TiO$_{2}$ (titanium(IV) oxide) (Pnma), (001) slab, 18.1 Å thick film
functional: WC
ionization energy: 6.3 eV
experimental value: TiO2 (P42/mnm): ionisation energy = 7.36 eV (single crystal, (001) face, photoelectron spectroscopy)

Al$_{4}$As$_{2}$S$_{3}$ (P$\bar{6}$m2)
functional: PBE+D3
formation enthalpy: -0.5 eV atom⁻¹

HfZrO$_{4}$ (hafnium zirconate) (Pban)
functional: PBE0@PBE
calculated energy band gap: 7.0 eV

In$_{2}$PAs(110) (I$\bar{4}$2d), 17.2 Å thick film
functional: GGA-PBE
surface energy: 0.5 J m⁻²

GeSe (germanium(II) selenide), two-dimensional crystal
functional: GGA-PBEsol
calculated energy band gap: 0.9 eV

In$_{2}$Ga$_{3}$PAs$_{4}$ (Cm), $\mathrm{Sn_{Ga}}$ (site 2 of 3), 1 in every 9 substituted
functional: DFT-LDA
remark: doubtful: it includes the strain energy of another functional's geometry
substitution energy: 1.0 eV

Al (Fm-3m), (001) surface, 10.0 Å film
functional: optB88-vdW
surface energy: 0.9 J m⁻²
experimental value: Al (Fm-3m): mean surface energy = 1.08 J/m² (polycrystal)

Mo4Te3S5 (Cm), Sc substituting for Mo (next to 4 S and 2 Te), 12.5% Sc
functional: PBE+D3(BJ)
calculated maximum bandgap in the neighbourhood of the Fermi energy: 0.232 eV
calculated HOMO-LUMO gap: 0.000 eV

SnSi$_{3}$(11$\bar{2}$0) (P3m1), H-capped slab of thickness 4.0 Å
functional: SevenNet-0 (machine-learned potential)
surface energy referenced to the bulk and molecular H$_{2}$: 0.049 J m⁻²

Ge$_{2}$Si$_{3}$(110) (C2/m), H-capped slab of thickness 7.7 Å
functional: GGA-PBEsol
surface energy referenced to the bulk and molecular H$_{2}$: 0.301 J m⁻²

Ba$_{2}$H$_{3}$NO$_{6}$ (P$\bar{6}$2m), $\mathrm{Sr_{Ba}}$, 1 in every 4 substituted
functional: r²SCAN
lattice parameter a: 6.858 angstrom
cell length c: 3.738 angstrom
average distance from the impurity site to the 15 nearest atoms: 2.816 angstrom
per-atom volume change ΔV/V$_{0}$: -3.765 %

ZrTa$_{2}$C$_{3}$ (P$\bar{3}$m1), $\mathrm{B_{C}}$ (next to 6 Ta), with 8.33% boron
functional: GGA-PBE
lattice parameter a: 3.220 angstrom
cell length c: 7.900 angstrom
average distance from the impurity site to the 6 nearest atoms: 2.271 angstrom
per-atom volume change ΔV/V$_{0}$: 0.681 %